Calculated properties

With PET-OMat-S (machine-learned potential), we obtain for InTaZr2 (P4/mmm, #123) a C44 of 71.84 GPa, a ν_VRH of 0.347, a polycrystalline longitudinal sound velocity of 4.070 km/s, a S-wave velocity of the polycrystalline material of 1.970 km/s and an elastic-constant Debye temperature T_D of 237.2 K.

With PBEsol, we obtain for Mg2Cd3S4Te (R3m) a lowest zone-center optical phonon frequency (negative if imaginary) of 26.52 cm⁻¹.

With HSE06, we obtain for ScF3 (P-3m1) a computed E_g of 8.18 eV.

Calculations on BiSbO4 (Cm, #8) with PBEsol yield a formation energy of -1.29 eV/atom.

With PET-OMat-S+D3(BJ) (machine-learned potential), we obtain for RhLiRb2F6 (Fm-3m, #225) a volume per atom of 14.1 Å^3/atom.

With PBEsol, we obtain for LiCo2GaS4 (I-42m) a lowest zone-center optical phonon frequency (negative if imaginary) of 116.4 cm⁻¹.

With HSE06, we obtain for RbSrMg4 (F-43m) (remark: doubtful) an average DOS within approximately ±0.2 eV of the Fermi level of 0.787 states/eV per atom.

Calculations on LaMnSi (P4/nmm) with LDA yield a total magnetic moment per atom of 0.62 μB per atom. Experiment gives LaMnSi (P4/nmm) a saturation moment per atom of 0.08 μB (PbFCl type).

Calculations on zincblende AlSb (ε_biax = +1% in the (111) plane) with PBEsol+SOC yield a computed E_g (direct) of 1.076 eV. Measurements on unstrained AlSb (F-43m) find a smallest direct gap of 2.27 eV (300 K).

Calculations on TiIrCu2 (P4/mmm) with PET-OMat-S (machine-learned potential) yield a bulk modulus of 180 GPa.

With PBEsol, we obtain for Fe4TiTa (F-43m, #216) (remark: without LO-TO splitting) a highest optical phonon frequency at Γ of 384 cm⁻¹.

With HSE06, we obtain for ZnO2 (Pa-3) (+3% biaxial strain in the (001) plane) a computed E_g of 4.25 eV. Experiment gives ZnO2 (Pa-3) a band gap of 4.6 eV (nanostructure, optical absorption).